First-principles data

tetragonal ordered NbCoSi0.5Ge0.5 (P-4m2, #115) by MACE-MPA-0 (machine-learned potential) (remark: without LO-TO splitting) -> highest optical phonon frequency at Γ 289 cm^-1
cubic CdNbF6 (cadmium niobium fluoride) (Fm-3m, #225) by MS1 -> formation enthalpy -2.6 eV/atom
rhombohedral SrIn2SnO6 (strontium indium tin oxide) (R-3, #148) by SevenNet-l3i5 (machine-learned potential) -> C44 24.76 GPa, Poisson's ratio from the Hill-averaged bulk and shear moduli 0.283, speed of sound (longitudinal, polycrystalline) 4.976 km/s, transverse wave speed cT in a polycrystalline solid 2.736 km/s, Debye temperature ΘD from the average sound velocity 358.9 K
monoclinic C6H4BClF3NO2 (C2/c, #15) by r2SCAN+D3(BJ)-ATM -> electron effective mass m* 6.21 m0
orthorhombic Lu2O5Se (Aem2, #39) by optPBE-vdW (remark: doubtful: the cell isn't fully relaxed) -> formation enthalpy -2.7 eV/atom
tetragonal Y3ZrRh4 intermetallic (P4/mmm, #123), biaxial ε∥ = -1%, (001) plane by PET-OMAD-S (machine-learned potential) -> V/N 19 Å³/atom
KHSeO3 (P-1) by PBEsol -> electron effective mass m* 1.44 m0
orthorhombic Fe4Co2PtNi3 intermetallic (Amm2, #38) by r2SCAN -> formation enthalpy -0.1 eV/atom
trigonal indium(I) selenide (P-3m1, #164) by BEEF-vdW -> DOS near EF (about ±0.2 eV) 0.301 states/eV per atom, average vF 8.804 10⁵ m/s
monoclinic nickel gallium sulfide (C2/m, #12) by GAM -> largest atomic spin magnetic moment 1.158 Bohr magnetons
tetragonal YLuAu4O8 (yttrium lutetium gold oxide) (I-4, #82) by PBEsol -> formation enthalpy -1.4 eV/atom
triclinic Sr2TiCrO6 (strontium titanium chromium oxide) (P1, #1) by PBE+U -> largest atomic spin magnetic moment 2.050 Bohr magnetons
tetragonal ZrIr2Au intermetallic (P4/mmm, #123) by HSE06 -> DOS near EF (about ±0.2 eV) 0.531 states/eV per atom, average vF 5.240 10⁵ m/s
tetragonal Sc8Fe3RuPd4 intermetallic (I4/mmm, #139), +0.5% axial strain in the [001] direction by r2SCAN -> cell parameter a 6.421 angstrom, c-axis length 12.86 angstrom, mass per unit volume 6.601 g/cm3, average nearest-neighbor distance ⟨dNN⟩ 2.742 angstrom, minimum first-shell coordination distance d_min of Pd 2.834 angstrom, longest Pd–neighbour distance in the first coordination sphere 3.221 angstrom
Ag2GeS3 (Cmc21) by SCAN0 -> calculated bandgap 2.5 eV; vs observed: optical gap = 2.04 eV (extrapolated as for an indirect gap, at an unstated temperature, by diffuse reflectance, on a polycrystalline sample)
Hf2SSeTe2 (Pmm2), at 2 GPa by PBEsol -> V/N 26 Å³/atom